First-principles data

formula	space group	case	measured	method	result
PdSe2Br6	P-1	-	-	HSEsol	formation energy -0.3 eV/atom
CoCrI4	P2_12_12, No. 18	-	-	r2SCAN+U+rVV10	magnetic moment 0.0 μB/atom
CoRh2Zn	Fm-3m, No. 225	-	-	DFT (r2SCAN)	magnetic moment 1.0 μB/atom
MgMnS2	Pnnm, No. 58	-	-	r2SCAN+rVV10	volume 17 Å³/atom
IrTeCl	R3m, No. 160	-	-	r2SCAN+D4	density 8.10 g/cm³
Tl4SnTe3	R-3m, No. 166	-	Tl4SnTe3 (I4/mcm): volume = 31.84 Å³/atom (diffraction)	r2SCAN+rVV10	volume 34 Å³/atom
alpha-SnO	P4/nmm	-	density = 6.25 g/cm³ (tetragonal, PbO (red) type), cohesive energy = 4.3188 eV per atom (tetragonal, 0 K)	r2SCAN+rVV10	density 6.52 g/cm³; cohesive energy 4.58 eV/atom; states at Fermi level 0.018 per eV per atom
Ba3Sn2O5(OH)4	C2/m	-	-	r2SCAN+rVV10	bulk modulus 105 GPa
FeTaO4	P2/c, No. 13	-	-	DFT (PBE)	volume 13 Å³/atom
Ba(OH)2·H2O	Cm, No. 8	-	Ba(OH)2(H2O) (phase not stated): formation enthalpy = -299 kcal/mol (298 K)	DFT (r2SCAN)	formation energy -1.5 eV/atom
KBF4	P-43m	-	KBF4 (Pnma): volume = 13.97 Å³/atom (diffraction)	hybrid DFT (HSE06)	volume 16 Å³/atom
MnFeB	Fmmm, No. 69	spin polarization neglected	-	DFT (r2SCAN)	bulk modulus 344 GPa